First-principles data

Formula	Symmetry	Case	experiment	Theory	Remark	Result
Ti$_{3}$VO$_{8}$	#8	-	-	GGA-PBE	-	volume 12.1 Å³ per atom
beta-NaFeO2-type zinc germanium nitride (010) surface	-	6.5 Å thin film	-	HSE06@PBE	-	ionization potential 6.89 eV
Bi2SbTe3	P3m1	neutral Te-on-Sb antisite (3-fold site), 36-atom cell, from the pure elements	-	r²SCAN+D3(BJ)	doubtful: it includes the strain energy of another functional's geometry	formation energy 0.01 eV
WMoS2Te2	Cm	-	-	PET-OMAD-S+D3(BJ) (machine-learned potential)	-	volume 19.3 Å³ per atom
LaNiBP	#129	-	-	GGA-PBE	-	density of states within about 0.2 eV of the Fermi level 0.346 states/eV per atom
hexagonal gallium telluride	#194	two-dimensional (2D) nanosheet, 1 layer thick	GaTe (C2/m): ionisation energy = 4.95 eV	PBE+D4	-	ionization potential 5.32 eV
Tl$_{3}$Br$_{2}$I (11$\bar{2}$0) surface	#187	4.5 Å thin film	-	GGA-PBEsol	-	ionization potential 5.25 eV
Pt$_{5}$InP	#123	silver on the indium site (Ag$_{In}$), 1 in every 4 substituted	-	GGA-PBE	-	substitution energy 1.51 eV
AlB$_{2}$P$_{2}$As (11$\bar{2}$0) surface	#156	5.2 Å thin film	-	r²SCAN+D3(BJ)	doubtful: it includes the strain energy of another functional's geometry	surface energy 1.32 J/m²
ordered In$_{0.5}$Ga$_{0.5}$AlO$_{3}$	#8	-	-	MACE-MPA-0 (machine-learned potential)	-	volume 11.2 Å³ per atom
LuInTa$_{2}$O$_{8}$	#3	-	-	GGA-PBEsol	-	transverse speed of sound in a polycrystal 2.683 km/s; elastic Debye temperature 388.8 K
rock-salt LiCl	Fm-3m	-	formation enthalpy = -409 kJ/mol (298 K, thermochemical tables)	optB88-vdW	-	formation energy -2.15 eV per atom